DFT results

compound  symmetry  theory  cell volume per atom [Å³/atom]  experimental value
BaCuSF  P4/nmm, #129  r²SCAN  19  -
witherite (BaCO₃)  Pnma, #62  r2SCAN+D3  15  volume 15.23 Å³/atom (298 K, diffraction)
blue bronze K₃Mo₁₀O₃₀  -  SCAN  14  volume 14.08 Å³/atom (diffraction)
Cr5Ge3  I4/mcm  GGA-PBE  13  -
NiAs-type NiS  -  B3LYP  15  volume 13.71 Å³/atom (300 K, diffraction)
CsCuS6  P-1  vdW-DF-cx  24  volume 25.24 Å³/atom (diffraction)
Heusler Rh₂CuSn  -  GGA-PBE  15  volume 14.51 Å³/atom (diffraction)
AsI₃  R-3, #148  HSE06+D3  36  volume 40.19 Å³/atom (diffraction)
zinc-blende InP  -  r2SCAN+D3  25  volume 25.27 Å³/atom (diffraction)
Pb₂Nb₂O₃(SeO₃)₄  C2/c, #15  RPBE  18  volume 15.45 Å³/atom (293 K, diffraction)
AuGa2  Fm-3m  r2SCAN+rVV10  19  volume 18.57 Å³/atom (diffraction)
Fe2VSn  Fm-3m  DFT-LDA  13  volume 13.23 Å³/atom (diffraction)
NaGe₃P₃  Pmc2₁, #26  GGA-PBE  23  volume 22.51 Å³/atom (93 K, diffraction)
Ni₄B₃  Pnma, #62  r2SCAN+D3  8  volume 8.36 Å³/atom (diffraction)
Zn₂In₂S₅  R3m, #160  SCAN  22  volume 22.00 Å³/atom (diffraction)
pyrite-type MnSe₂  -  RPBE  23  volume 22.02 Å³/atom (diffraction)